Relaxed structures from a DFT study of Re on Y's site in Y3Al5O12 (Ia-3d)

They can include metastable forms and reference structures, such as a clean host or a free molecule. Learned potentials proposed many of the starting structures, and made any amorphous part.

A periodic cell (Al20O48ReY11, charge +1, net moment 1 μB), relaxed in HSE06:
80
Lattice="6.0052 6.0052 -6.0052 6.0052 6.0052 6.0052 6.0052 -6.0052 -6.0052" pbc="T T T"
O 11.773 0.595 -10.132
Al 10.534 -0.001 -9.011
Al 9.026 3.001 -9.004
O 13.241 2.236 -8.632
O 9.394 1.203 -8.402
Al 12.024 2.947 -7.509
O 8.414 3.38 -7.198
O 7.785 -0.36 -6.606
O 6.616 -4.227 -6.369
O 11.404 1.766 -6.365
O 12.607 4.191 -6.386
Al 8.998 -1.502 -6.007
Y 9.003 1.5 -6.006
Al 8.997 4.502 -5.954
Y 15.01 4.503 -6.011
Al 6.013 6.003 -5.993
Al 11.996 5.997 -6.007
O 6.602 1.813 -5.63
O 10.232 -0.373 -5.434
O 13.791 6.364 -5.411
O 7.779 5.624 -5.241
O 8.4 -2.643 -4.785
O 14.419 2.624 -4.819
O 9.617 3.359 -4.772
Y 6.028 -3.006 -4.513
Y 12.018 2.999 -4.506
Al 6.019 3.056 -4.507
O 6.36 -0.602 -4.224
O 12.397 0.587 -4.232
O 11.627 5.395 -4.21
O 8.626 1.225 -3.595
O 15.399 4.8 -3.615
O 9.249 7.125 -3.602
O 4.832 2.42 -3.366
O 7.236 3.768 -3.385
O 13.235 8.409 -3.365
Y 4.504 0 -3.006
Al 7.493 -0.001 -3.006
Y 10.51 -0.001 -3.006
Al 3.02 3.003 -3.013
Al 9.003 3.017 -3.007
Re 7.509 6.005 -3.005
Al 10.488 6.004 -3.006
Y 13.513 6.004 -3.005
Al 9.004 8.992 -3.004
O 4.832 -2.421 -2.645
O 10.79 2.428 -2.633
O 13.235 3.6 -2.646
O 8.625 -1.227 -2.416
O 2.65 1.218 -2.404
O 9.248 4.884 -2.409
O 5.768 5.409 -1.885
O 6.36 0.6 -1.787
O 11.627 6.614 -1.801
Y 6.027 3.004 -1.5
Al 12.023 3.001 -1.504
Y 12.018 9.01 -1.504
O 8.4 2.642 -1.226
O 3.62 3.381 -1.213
O 9.617 8.65 -1.239
O 7.779 6.385 -0.77
O 4.179 -0.362 -0.585
O 10.232 0.372 -0.577
O 11.395 4.212 -0.382
Al 8.997 7.507 -0.057
Y 2.983 1.504 -0.002
Al 8.999 1.5 -0.004
Y 8.989 4.5 -0.004
Al 6.013 6.006 -0.019
Al 11.996 6.012 -0.004
O 5.39 1.792 0.375
O 6.616 4.225 0.357
O 11.404 10.243 0.354
O 10.184 6.366 0.58
O 9.625 2.623 1.207
Al 6.018 3.003 1.498
O 8.656 4.785 2.398
O 4.785 3.576 2.627
Al 7.523 6.005 3
O 6.391 5.416 4.226

A periodic cell (Al20O48ReY11), relaxed in HSE06:
80
Lattice="6.0052 6.0052 -6.0052 6.0052 6.0052 6.0052 6.0052 -6.0052 -6.0052" pbc="T T T"
Al 12.012 0.013 -11.988
O 11.713 0.671 -10.163
Al 10.549 0.008 -9.014
O 13.269 2.313 -8.629
O 9.39 1.21 -8.406
Al 12.033 2.962 -7.516
O 8.411 3.382 -7.203
O 7.788 -0.347 -6.614
O 6.617 -4.211 -6.383
O 11.395 1.779 -6.378
O 12.607 4.202 -6.383
Al 8.999 -1.493 -6.018
Y 9.008 1.513 -6.009
Al 8.984 4.515 -5.963
Y 15.013 4.511 -6.014
O 6.601 1.819 -5.64
O 10.226 -0.365 -5.434
O 13.793 6.37 -5.409
O 7.749 5.627 -5.312
O 8.398 -2.622 -4.795
O 14.417 2.64 -4.819
O 9.623 3.378 -4.779
Y 6.033 -3.016 -4.505
Y 12.01 3.008 -4.512
Al 6.028 3.058 -4.506
O 6.363 -0.58 -4.225
O 12.381 0.604 -4.228
O 11.628 5.405 -4.211
O 9.305 7.161 -3.672
O 8.639 1.227 -3.606
O 15.395 4.812 -3.617
O 4.827 2.427 -3.372
O 7.263 3.706 -3.394
O 13.23 8.413 -3.365
Al 3.02 -2.996 -3.004
Y 4.502 0.008 -3.008
Al 7.501 0.008 -3.009
Y 10.509 0.009 -3.009
Al 3.019 3.013 -3.014
Al 9.006 3.04 -3.003
Re 7.507 6.014 -3.011
Al 10.47 6.013 -3.009
Y 13.511 6.013 -3.008
Al 9.006 8.987 -3.014
O 13.23 3.614 -2.652
O 4.828 -2.41 -2.645
O 10.792 2.433 -2.634
O 8.639 -1.211 -2.412
O 2.644 1.226 -2.42
O 9.305 4.866 -2.346
O 5.708 5.351 -1.861
O 6.363 0.596 -1.792
O 11.628 6.622 -1.807
Y 6.033 3.031 -1.513
Al 12.02 3.018 -1.507
Y 12.012 9.019 -1.506
O 8.397 2.639 -1.222
O 3.602 3.376 -1.216
O 9.623 8.649 -1.238
O 7.75 6.399 -0.703
O 4.18 -0.357 -0.59
O 10.226 0.382 -0.584
O 11.41 4.221 -0.371
Al 8.985 7.511 -0.053
Al 5.988 0.003 -0.004
Y 2.975 1.503 0.014
Al 8.998 1.51 0.001
Y 8.98 4.519 -0.026
Al 6.008 6.008 -0.035
Al 11.993 6.019 -0.008
O 5.405 1.801 0.359
O 6.616 4.227 0.366
O 11.395 10.247 0.361
O 10.187 6.378 0.579
O 9.607 2.646 1.204
Al 6.014 3.004 1.494
O 8.65 4.796 2.408
O 4.787 3.588 2.623
Al 7.512 6.014 2.997
O 6.376 5.418 4.216

A periodic cell (Al20O48ReY11, charge -1, net moment 3 μB), relaxed in HSE06:
80
Lattice="6.0052 6.0052 -6.0052 6.0052 6.0052 6.0052 6.0052 -6.0052 -6.0052" pbc="T T T"
O 11.586 0.576 -10.24
Al 10.534 -0.039 -8.945
O 13.27 2.389 -8.59
O 9.39 1.216 -8.416
Al 12.004 2.998 -7.495
O 8.419 3.37 -7.22
O 7.816 -0.347 -6.621
O 6.563 -4.235 -6.442
O 11.394 1.798 -6.37
O 12.6 4.219 -6.371
Al 9.038 -1.468 -6.013
Al 6.017 0.002 -6.012
Y 9.017 1.505 -6.001
Al 9.014 4.494 -5.999
Y 15.002 4.51 -5.992
O 6.607 1.789 -5.667
O 10.231 -0.345 -5.372
O 7.748 5.59 -5.391
O 13.793 6.373 -5.394
O 8.451 -2.563 -4.77
O 14.412 2.667 -4.789
O 9.624 3.369 -4.799
Y 6.066 -2.99 -4.544
Al 5.994 2.983 -4.512
Y 12.001 3 -4.505
O 6.387 -0.591 -4.219
O 12.356 0.621 -4.188
O 11.629 5.415 -4.216
O 8.662 1.188 -3.623
O 15.375 4.8 -3.597
Re 7.505 6.603 -3.6
O 9.431 7.239 -3.577
O 4.764 2.402 -3.377
O 7.218 3.443 -3.387
O 13.23 8.399 -3.368
Al 3.027 -3 -3.023
Al 9.062 -2.941 -2.987
Y 4.502 0.016 -3.016
Al 7.509 0.012 -2.999
Y 10.509 0.022 -3.023
Al 8.978 3.026 -2.999
Al 15.001 3.012 -3.002
Al 10.484 5.945 -2.962
Y 13.512 6.017 -3.012
O 4.829 -2.409 -2.655
O 10.787 2.371 -2.655
O 13.201 3.621 -2.653
O 8.64 -1.205 -2.376
O 2.62 1.22 -2.409
O 9.457 4.708 -2.338
O 6.358 0.58 -1.793
O 11.649 6.601 -1.796
O 5.556 5.343 -1.703
Al 11.98 3.013 -1.533
Y 6.028 3.08 -1.532
Y 12.022 8.997 -1.505
O 8.383 2.615 -1.204
O 3.56 3.37 -1.214
O 9.625 8.655 -1.202
O 4.18 -0.347 -0.592
O 10.197 0.364 -0.606
O 11.452 4.218 -0.364
O 7.796 6.392 -0.438
Al 11.956 -0.013 -0.06
Y 8.985 4.538 -0.075
Al 5.981 0.022 0
Y 2.944 1.543 -0.012
Al 8.996 1.513 0.012
Al 6.036 6.004 -0.021
Al 9.019 7.517 0.022
O 5.395 1.805 0.352
O 6.63 4.209 0.389
O 11.392 10.212 0.355
O 10.25 6.382 0.603
O 9.618 2.653 1.2
Al 6.017 2.993 1.492
O 8.654 4.797 2.424
O 4.816 3.611 2.642
Al 7.504 6.004 2.993
O 6.373 5.381 4.21

A periodic cell (Al20O48ReY11, charge -2, net moment 2 μB), relaxed in HSE06:
80
Lattice="6.0052 6.0052 -6.0052 6.0052 6.0052 6.0052 6.0052 -6.0052 -6.0052" pbc="T T T"
O 11.529 0.548 -10.296
Al 10.553 -0.047 -8.958
O 13.304 2.462 -8.554
O 9.396 1.207 -8.42
Al 12.014 3.01 -7.492
O 8.421 3.351 -7.225
O 7.824 -0.344 -6.623
O 6.544 -4.245 -6.481
O 11.401 1.803 -6.372
O 12.597 4.225 -6.352
Al 9.05 -1.467 -6.019
Al 6.019 -0.005 -6.004
Y 9.021 1.503 -6.001
Al 9.004 4.492 -6.01
Y 15.008 4.506 -5.987
O 6.612 1.789 -5.665
O 7.714 5.554 -5.463
O 10.233 -0.334 -5.367
O 13.798 6.367 -5.384
O 8.469 -2.524 -4.759
O 14.406 2.664 -4.789
O 9.617 3.372 -4.803
Y 6.073 -3.027 -4.52
Al 5.997 2.985 -4.511
Y 11.998 3 -4.504
O 6.387 -0.574 -4.212
O 12.355 0.624 -4.19
O 11.622 5.42 -4.207
Re 7.506 6.735 -3.73
O 8.663 1.189 -3.626
O 15.369 4.79 -3.591
O 9.488 7.295 -3.549
O 4.765 2.4 -3.377
O 7.215 3.428 -3.376
O 13.226 8.389 -3.361
Al 3.029 -3.009 -3.022
Al 9.068 -2.928 -2.984
Y 4.505 0.008 -3.008
Al 7.513 0.014 -2.995
Y 10.508 0.024 -3.026
Al 8.976 3.032 -2.997
Al 14.999 3.003 -2.995
Al 10.464 5.958 -2.954
Y 13.512 6.011 -3.007
O 10.786 2.366 -2.667
O 13.194 3.623 -2.657
O 4.819 -2.408 -2.64
O 8.653 -1.187 -2.361
O 2.621 1.211 -2.427
O 9.501 4.681 -2.307
O 6.36 0.575 -1.786
O 11.654 6.596 -1.786
O 5.512 5.312 -1.676
Al 11.967 3.019 -1.534
Y 6.02 3.08 -1.525
Y 12.015 8.992 -1.501
O 8.381 2.607 -1.203
O 3.55 3.36 -1.214
O 9.644 8.662 -1.184
O 4.19 -0.361 -0.592
O 10.183 0.358 -0.628
O 11.462 4.218 -0.355
O 7.798 6.381 -0.423
Al 11.95 -0.016 -0.073
Y 8.994 4.53 -0.077
Al 5.979 0.021 0.009
Y 2.937 1.52 0.026
Al 8.996 1.507 0.013
Al 6.037 6.002 -0.028
Al 9.016 7.516 0.02
O 11.374 10.194 0.347
O 5.416 1.805 0.351
O 6.633 4.207 0.398
O 10.248 6.382 0.605
O 9.597 2.655 1.2
Al 6.017 2.992 1.499
O 8.653 4.791 2.43
O 4.83 3.633 2.647
Al 7.5 6 2.991
O 6.359 5.367 4.191

A periodic cell (Al20O48ReY11, charge -3, net moment 1 μB), relaxed in HSE06:
80
Lattice="6.0052 6.0052 -6.0052 6.0052 6.0052 6.0052 6.0052 -6.0052 -6.0052" pbc="T T T"
O 11.473 0.507 -10.394
Al 8.995 -3.002 -8.993
Al 10.593 -0.027 -8.985
O 13.363 2.535 -8.531
O 9.41 1.208 -8.429
Al 12.035 3.007 -7.505
O 8.425 3.351 -7.231
O 7.829 -0.338 -6.634
O 6.543 -4.244 -6.524
O 11.411 1.807 -6.378
O 12.59 4.232 -6.35
Al 9.058 -1.464 -6.035
Al 6.019 -0.012 -6.002
Y 9.025 1.511 -6.011
Al 8.981 4.506 -6.008
Y 15.025 4.514 -5.984
O 6.62 1.79 -5.668
O 7.66 5.536 -5.516
O 10.238 -0.322 -5.384
O 13.802 6.366 -5.382
O 8.475 -2.482 -4.76
O 14.401 2.671 -4.792
O 9.606 3.38 -4.807
Y 6.1 -3.106 -4.498
Al 5.995 2.987 -4.518
Y 11.995 3.011 -4.512
O 6.385 -0.547 -4.21
O 12.36 0.633 -4.202
O 11.611 5.431 -4.206
Re 7.487 6.739 -3.717
O 8.66 1.201 -3.634
O 15.377 4.791 -3.579
O 9.524 7.374 -3.512
O 4.767 2.398 -3.382
O 7.209 3.426 -3.375
O 13.225 8.387 -3.361
Al 3.035 -3.011 -3.022
Al 9.067 -2.913 -2.986
Y 4.502 0 -2.999
Al 7.517 0.02 -2.998
Y 10.509 0.032 -3.032
Al 8.974 3.045 -3.001
Al 10.432 5.986 -2.967
Y 13.515 6.012 -3.007
O 10.783 2.386 -2.679
O 13.191 3.636 -2.663
O 4.819 -2.41 -2.633
O 2.622 1.212 -2.452
O 8.668 -1.162 -2.356
O 9.505 4.686 -2.298
O 6.363 0.575 -1.782
O 11.649 6.588 -1.785
O 5.506 5.297 -1.677
Al 11.963 3.036 -1.536
Y 6.005 3.076 -1.523
Y 12.002 8.987 -1.508
O 8.382 2.61 -1.206
O 3.554 3.351 -1.213
O 9.666 8.677 -1.164
O 10.176 0.366 -0.672
O 4.186 -0.363 -0.586
O 11.456 4.222 -0.35
O 7.805 6.383 -0.423
Al 11.954 -0.014 -0.09
Y 9.01 4.532 -0.072
Al 5.973 0.022 0.013
Al 9 1.503 0.005
Al 6.041 6.006 -0.039
Al 9.019 7.524 0.018
Y 2.902 1.501 0.112
O 11.356 10.172 0.331
O 5.437 1.807 0.357
O 6.635 4.211 0.396
O 10.248 6.389 0.607
O 9.577 2.652 1.198
Al 6.019 3 1.502
O 8.65 4.788 2.429
O 4.838 3.668 2.64
Al 7.498 6.005 2.984
O 6.35 5.362 4.168

A periodic cell (Al20O48ReY11, charge -4), relaxed in HSE06 with forces of up to 0.42 eV/Å left:
80
Lattice="6.0052 6.0052 -6.0052 6.0052 6.0052 6.0052 6.0052 -6.0052 -6.0052" pbc="T T T"
O 11.739 0.554 -10.226
Al 10.599 -0.024 -8.994
Al 8.993 2.995 -8.99
O 13.286 2.74 -8.552
O 9.396 1.195 -8.426
Al 11.998 3.058 -7.482
O 8.427 3.37 -7.156
O 7.784 -0.386 -6.639
O 6.594 -4.174 -6.384
O 11.425 1.795 -6.402
O 12.609 4.219 -6.307
Y 9.004 1.491 -6.052
Al 9.026 -1.495 -6.037
Y 15.011 4.508 -5.996
Al 9.038 4.517 -5.802
O 6.562 1.764 -5.705
O 7.659 5.607 -5.712
O 10.2 -0.327 -5.429
O 13.809 6.344 -5.386
O 8.451 -2.539 -4.755
O 14.417 2.663 -4.804
O 9.71 3.201 -4.797
Al 5.958 2.945 -4.543
Y 12.001 2.997 -4.492
Y 6.171 -3.139 -4.434
O 6.368 -0.596 -4.238
O 12.349 0.658 -4.199
O 11.645 5.408 -4.224
Re 7.967 5.755 -3.682
O 10.356 7.872 -3.727
O 8.63 1.177 -3.635
O 15.394 4.797 -3.589
O 4.759 2.384 -3.381
O 7.201 3.372 -3.417
O 13.176 8.37 -3.338
Al 10.325 6.167 -3.165
Y 4.488 -0.03 -2.971
Al 7.512 -0.041 -3.026
Y 10.505 0.084 -2.992
Al 3 2.984 -2.975
Al 8.979 2.974 -3.023
Y 13.452 6.002 -2.995
O 4.775 -2.419 -2.644
O 10.784 2.433 -2.595
O 13.208 3.606 -2.634
O 2.632 1.203 -2.466
O 9.294 4.743 -2.435
O 8.698 -1.138 -2.324
O 6.373 0.501 -1.825
O 11.573 6.496 -1.793
O 5.561 5.32 -1.712
Al 11.992 3.044 -1.474
Y 6.002 3.08 -1.517
Y 11.981 9.039 -1.544
O 8.39 2.615 -1.205
O 3.58 3.345 -1.205
O 9.64 8.645 -1.196
O 4.231 -0.431 -0.608
O 10.202 0.404 -0.554
O 7.775 6.344 -0.423
O 11.368 4.195 -0.315
Al 6.002 -0.013 -0.016
Al 11.96 0.044 -0.043
Al 8.968 1.513 0.036
Y 8.95 4.51 -0.01
Al 6.006 5.976 -0.018
Al 11.96 5.972 -0.029
Al 8.991 7.499 -0.005
Y 3.042 1.417 0.244
O 5.535 1.768 0.183
O 6.542 4.162 0.431
O 11.356 10.196 0.354
O 10.2 6.366 0.622
O 9.556 2.632 1.238
Al 5.795 2.894 1.567
O 8.605 4.774 2.431
O 4.927 4.008 2.708
Al 3.056 3.051 3.017
Al 7.479 6.013 3.001
O 6.335 5.486 4.217

A periodic cell (Al20O48ReY11, charge +4), relaxed in DD-RSH-CAM with forces of up to 0.12 eV/Å left:
80
Lattice="6.0052 6.0052 -6.0052 6.0052 6.0052 6.0052 6.0052 -6.0052 -6.0052" pbc="T T T"
O 11.91 0.381 -10.117
Al 10.528 0.006 -9.013
Al 9.033 2.997 -8.986
O 13.088 2.018 -8.686
O 9.415 1.204 -8.408
Al 11.966 2.897 -7.501
O 8.44 3.404 -7.163
O 7.763 -0.358 -6.584
O 12.582 4.156 -6.41
O 6.595 -4.244 -6.331
O 11.434 1.735 -6.319
Al 8.974 -1.504 -5.998
Y 8.957 1.505 -5.994
Y 14.97 4.502 -6.024
Al 11.987 5.98 -6.003
Al 11.917 -0.012 -5.935
Al 9.056 4.494 -5.903
O 6.572 1.852 -5.6
O 10.194 -0.374 -5.426
O 13.775 6.362 -5.435
O 7.937 5.68 -5.019
O 14.448 2.595 -4.858
O 8.421 -2.682 -4.769
O 9.587 3.312 -4.742
Y 6.026 -2.911 -4.532
Y 12.063 2.987 -4.511
Al 5.954 3.113 -4.516
O 6.349 -0.597 -4.229
O 12.419 0.544 -4.244
O 11.606 5.402 -4.21
O 8.603 1.237 -3.551
O 15.428 4.803 -3.608
O 9.111 7.11 -3.385
O 13.251 8.434 -3.363
O 4.848 2.436 -3.348
O 7.051 4.053 -3.314
Y 4.505 -0.006 -3
Al 7.473 0 -3.005
Y 10.511 -0.008 -3
Al 9.105 2.928 -2.994
Al 3.032 3.008 -3.026
Re 7.508 5.989 -2.992
Al 10.494 6.004 -3.012
Y 13.514 6.006 -3.005
O 4.841 -2.434 -2.658
O 9.128 4.878 -2.655
O 10.828 2.419 -2.632
O 13.258 3.579 -2.649
O 8.601 -1.236 -2.454
O 2.662 1.223 -2.409
O 5.889 5.656 -1.881
O 6.351 0.598 -1.78
O 11.598 6.606 -1.804
Y 6.017 2.897 -1.467
Al 12.048 2.992 -1.502
Y 12.056 9.021 -1.502
O 9.59 8.692 -1.272
O 8.428 2.682 -1.248
O 3.629 3.406 -1.21
O 7.964 6.313 -1.053
O 4.17 -0.349 -0.573
O 10.211 0.373 -0.578
O 11.387 4.208 -0.406
Al 11.953 0.007 -0.064
Y 2.985 1.525 -0.097
Al 9.062 7.514 -0.113
Al 8.984 1.499 -0.016
Al 11.984 6.024 -0.008
Y 8.998 4.466 0.101
O 6.587 4.247 0.316
O 11.431 10.277 0.312
O 5.383 1.794 0.402
O 10.168 6.346 0.565
O 9.633 2.597 1.205
Al 6.031 3.015 1.5
O 8.665 4.779 2.4
O 4.804 3.576 2.627
Al 3.059 3.061 2.993
Al 7.543 6.004 2.999
O 6.415 5.454 4.234

A periodic cell (Al20O48ReY11, charge +3, net moment 1 μB), relaxed in DD-RSH-CAM:
80
Lattice="6.0052 6.0052 -6.0052 6.0052 6.0052 6.0052 6.0052 -6.0052 -6.0052" pbc="T T T"
O 11.881 0.411 -10.118
Al 10.531 -0.001 -9.01
Al 9.028 2.999 -8.993
O 13.137 2.1 -8.665
O 9.413 1.202 -8.415
Al 11.985 2.919 -7.503
O 8.437 3.394 -7.178
O 7.778 -0.359 -6.586
O 12.583 4.172 -6.401
O 6.596 -4.236 -6.338
O 11.431 1.751 -6.334
Al 8.991 -1.503 -5.998
Al 11.987 0.004 -5.976
Y 8.981 1.502 -6.001
Y 14.988 4.502 -6.015
Al 11.993 5.987 -6.006
Al 9.037 4.496 -5.925
O 6.578 1.833 -5.614
O 10.222 -0.372 -5.446
O 13.784 6.363 -5.431
O 7.884 5.659 -5.106
O 8.42 -2.673 -4.776
O 14.443 2.608 -4.839
O 9.59 3.327 -4.757
Y 6.024 -2.928 -4.528
Y 12.04 2.995 -4.508
Al 5.978 3.087 -4.513
O 6.354 -0.6 -4.226
O 12.415 0.557 -4.239
O 11.608 5.409 -4.208
O 8.606 1.233 -3.564
O 15.42 4.802 -3.601
O 4.837 2.432 -3.355
O 9.141 7.112 -3.418
O 13.242 8.429 -3.364
O 7.126 3.916 -3.349
Al 9.027 -2.972 -2.999
Y 4.505 -0.001 -3.006
Al 7.48 0 -3.005
Y 10.511 -0.002 -3.005
Al 3.023 3.004 -3.023
Al 9.035 2.968 -3.01
Re 7.51 6.003 -3.004
Al 10.49 6.003 -3.005
Y 13.513 6.004 -3.006
O 4.836 -2.434 -2.655
O 10.8 2.439 -2.635
O 13.243 3.58 -2.647
O 9.144 4.891 -2.594
O 8.606 -1.233 -2.446
O 2.657 1.219 -2.406
O 5.873 5.594 -1.893
O 6.353 0.599 -1.785
O 11.607 6.599 -1.803
Y 6.024 2.926 -1.482
Al 12.03 2.992 -1.503
Y 12.038 9.013 -1.504
O 9.591 8.682 -1.255
O 8.421 2.671 -1.236
O 3.627 3.4 -1.213
O 7.89 6.348 -0.916
O 4.174 -0.351 -0.573
O 10.224 0.37 -0.564
O 11.389 4.212 -0.401
Y 2.986 1.522 -0.079
Al 9.037 7.513 -0.088
Al 11.993 -0.007 -0.034
Al 8.993 1.501 -0.013
Al 11.993 6.022 -0.005
Y 8.992 4.481 0.073
O 6.595 4.234 0.328
O 11.43 10.259 0.322
O 5.383 1.791 0.395
O 10.179 6.354 0.567
O 9.632 2.603 1.208
Al 6.023 3.012 1.498
O 8.662 4.784 2.4
O 4.792 3.563 2.629
Al 7.536 6.004 2.999
O 6.41 5.446 4.232

A periodic cell (Al20O48ReY11, charge +2, net moment 2 μB), relaxed in DD-RSH-CAM with forces of up to 0.15 eV/Å left:
80
Lattice="6.0052 6.0052 -6.0052 6.0052 6.0052 6.0052 6.0052 -6.0052 -6.0052" pbc="T T T"
O 11.82 0.57 -10.107
Al 10.535 -0.001 -9.011
Al 9.028 2.998 -8.997
O 13.23 2.183 -8.651
O 9.402 1.199 -8.412
Al 12.015 2.929 -7.51
O 8.432 3.387 -7.184
O 7.782 -0.354 -6.59
O 6.603 -4.228 -6.359
O 11.426 1.753 -6.359
O 12.589 4.176 -6.394
Al 8.993 -1.499 -6.005
Y 8.993 1.502 -6.006
Y 15 4.501 -6.011
Al 11.993 5.99 -6.004
Al 9.005 4.503 -5.935
O 6.584 1.827 -5.622
O 10.227 -0.37 -5.453
O 13.788 6.357 -5.426
O 7.791 5.643 -5.189
O 8.414 -2.652 -4.784
O 14.437 2.617 -4.833
O 9.595 3.353 -4.759
Y 6.02 -2.966 -4.53
Y 12.028 2.999 -4.506
Al 6.01 3.075 -4.506
O 6.352 -0.588 -4.224
O 12.405 0.567 -4.234
O 11.618 5.405 -4.206
O 8.619 1.226 -3.574
O 15.407 4.805 -3.605
O 9.201 7.1 -3.577
O 4.843 2.44 -3.358
O 7.225 3.821 -3.366
O 13.239 8.424 -3.36
Y 4.503 0 -3.006
Al 7.486 0 -3.006
Y 10.513 -0.001 -3.004
Al 3.023 3.006 -3.019
Al 9.014 2.997 -3.004
Re 7.509 6.003 -3.005
Al 10.487 6.004 -3.006
Y 13.511 6.004 -3.005
O 4.844 -2.442 -2.653
O 13.239 3.585 -2.651
O 10.794 2.446 -2.635
O 8.618 -1.228 -2.437
O 2.658 1.218 -2.417
O 9.202 4.909 -2.435
O 5.814 5.434 -1.909
O 6.352 0.587 -1.788
O 11.618 6.605 -1.806
Y 6.02 2.964 -1.484
Al 12.028 2.999 -1.506
Y 12.027 9.01 -1.503
O 9.594 8.656 -1.253
O 8.413 2.65 -1.227
O 3.611 3.39 -1.213
O 7.791 6.366 -0.822
O 4.168 -0.355 -0.565
O 10.227 0.369 -0.558
O 11.405 4.212 -0.391
Al 9.006 7.506 -0.075
Al 12.008 0.001 -0.007
Y 2.99 1.52 -0.042
Al 8.993 1.497 -0.006
Y 8.996 4.483 0.036
Al 6.003 6.003 0.002
Al 11.993 6.019 -0.007
O 6.603 4.226 0.347
O 11.426 10.256 0.349
O 5.4 1.792 0.384
O 10.173 6.359 0.559
O 9.616 2.614 1.207
Al 6.023 3.005 1.501
O 8.663 4.785 2.411
O 4.789 3.557 2.629
Al 3.008 3.006 2.998
Al 7.53 6.005 3
O 6.4 5.436 4.228

A periodic cell (Al20O48ReY11, charge +1, net moment 1 μB), relaxed in DD-RSH-CAM with forces of up to 0.13 eV/Å left:
80
Lattice="6.0052 6.0052 -6.0052 6.0052 6.0052 6.0052 6.0052 -6.0052 -6.0052" pbc="T T T"
O 11.783 0.578 -10.124
Al 10.536 -0.001 -9.011
Al 9.025 3.001 -9.004
O 13.236 2.245 -8.635
O 9.393 1.201 -8.418
Al 12.023 2.946 -7.509
O 8.428 3.377 -7.194
O 7.788 -0.357 -6.591
O 6.603 -4.225 -6.366
O 11.421 1.766 -6.362
O 12.593 4.187 -6.383
Al 8.999 -1.502 -6.007
Y 9.005 1.498 -6.007
Al 8.998 4.502 -5.953
Y 15.012 4.505 -6.01
Al 6.016 6.002 -5.992
Al 11.996 5.998 -6.007
O 6.588 1.816 -5.633
O 10.232 -0.372 -5.452
O 13.794 6.361 -5.425
O 7.784 5.628 -5.251
O 8.414 -2.645 -4.787
O 14.433 2.627 -4.823
O 9.6 3.356 -4.773
Y 6.029 -3.008 -4.513
Y 12.016 3 -4.504
Al 6.018 3.057 -4.507
O 6.357 -0.588 -4.22
O 12.395 0.573 -4.229
O 11.628 5.411 -4.207
O 8.627 1.223 -3.58
O 15.398 4.803 -3.599
O 9.24 7.118 -3.585
O 4.833 2.436 -3.363
O 7.231 3.758 -3.381
O 13.232 8.424 -3.363
Y 4.503 0 -3.006
Al 7.492 -0.001 -3.006
Y 10.51 -0.001 -3.005
Al 3.019 3.003 -3.012
Al 9.001 3.018 -3.008
Re 7.511 6.004 -3.005
Al 10.485 6.004 -3.006
Y 13.513 6.004 -3.005
Al 9.001 8.991 -3.003
O 4.834 -2.438 -2.648
O 10.79 2.445 -2.634
O 13.232 3.585 -2.649
O 8.627 -1.224 -2.431
O 2.653 1.215 -2.418
O 9.239 4.891 -2.426
O 5.777 5.426 -1.892
O 6.357 0.586 -1.791
O 11.628 6.598 -1.804
Y 6.028 3.006 -1.501
Al 12.022 3.001 -1.503
Y 12.016 9.009 -1.505
O 8.413 2.644 -1.224
O 3.604 3.376 -1.209
O 9.6 8.653 -1.239
O 7.784 6.382 -0.76
O 4.178 -0.36 -0.569
O 10.232 0.371 -0.559
O 11.412 4.209 -0.376
Al 8.998 7.507 -0.058
Y 2.982 1.503 0
Al 8.999 1.501 -0.004
Y 8.988 4.501 -0.006
Al 6.016 6.007 -0.019
Al 11.996 6.011 -0.004
O 5.407 1.795 0.37
O 6.603 4.223 0.354
O 11.421 10.242 0.352
O 10.183 6.363 0.563
O 9.609 2.628 1.204
Al 6.017 3.003 1.497
O 8.658 4.788 2.412
O 4.785 3.558 2.628
Al 7.524 6.005 2.999
O 6.389 5.43 4.223

A periodic cell (Al20O48ReY11), relaxed in DD-RSH-CAM:
80
Lattice="6.0052 6.0052 -6.0052 6.0052 6.0052 6.0052 6.0052 -6.0052 -6.0052" pbc="T T T"
Al 12.015 0.013 -11.988
O 11.718 0.656 -10.158
Al 10.549 0.008 -9.014
O 13.262 2.331 -8.633
O 9.388 1.209 -8.421
Al 12.032 2.965 -7.516
O 8.424 3.379 -7.201
O 7.793 -0.345 -6.6
O 6.604 -4.209 -6.38
O 11.412 1.78 -6.377
O 12.594 4.2 -6.379
Al 8.999 -1.494 -6.017
Y 9.01 1.512 -6.01
Al 8.986 4.515 -5.966
Y 15.014 4.512 -6.013
O 6.588 1.821 -5.644
O 10.226 -0.364 -5.451
O 13.796 6.368 -5.422
O 7.755 5.631 -5.33
O 8.41 -2.626 -4.796
O 14.43 2.644 -4.822
O 9.607 3.377 -4.781
Y 6.03 -3.019 -4.503
Y 12.009 3.009 -4.511
Al 6.026 3.055 -4.507
O 6.361 -0.566 -4.222
O 12.377 0.591 -4.223
O 11.63 5.42 -4.21
O 9.3 7.156 -3.657
O 8.642 1.223 -3.593
O 15.393 4.813 -3.602
O 4.826 2.442 -3.37
O 7.256 3.688 -3.389
O 13.226 8.427 -3.363
Al 3.018 -2.996 -3.005
Y 4.502 0.008 -3.008
Al 7.502 0.008 -3.009
Y 10.509 0.009 -3.009
Al 3.017 3.013 -3.013
Al 9.002 3.04 -3.004
Re 7.507 6.014 -3.012
Al 10.471 6.013 -3.009
Y 13.511 6.013 -3.008
Al 9.003 8.987 -3.013
O 13.226 3.6 -2.655
O 4.827 -2.426 -2.648
O 10.793 2.45 -2.636
O 8.642 -1.207 -2.425
O 2.646 1.223 -2.434
O 9.3 4.87 -2.361
O 5.713 5.365 -1.866
O 6.361 0.582 -1.795
O 11.63 6.607 -1.808
Y 6.031 3.035 -1.514
Al 12.02 3.017 -1.506
Y 12.01 9.017 -1.506
O 8.409 2.643 -1.22
O 3.585 3.372 -1.213
O 9.606 8.65 -1.236
O 7.756 6.395 -0.684
O 4.181 -0.354 -0.575
O 10.226 0.381 -0.567
O 11.428 4.218 -0.367
Al 8.986 7.512 -0.05
Al 5.99 0.004 -0.004
Y 2.977 1.501 0.018
Al 8.998 1.511 0
Y 8.982 4.52 -0.03
Al 6.011 6.009 -0.035
Al 11.996 6.017 -0.008
O 5.422 1.804 0.355
O 6.604 4.225 0.362
O 11.411 10.245 0.359
O 10.187 6.375 0.563
O 9.59 2.65 1.2
Al 6.014 3.005 1.493
O 8.651 4.799 2.422
O 4.788 3.571 2.624
Al 7.511 6.014 2.997
O 6.372 5.431 4.212
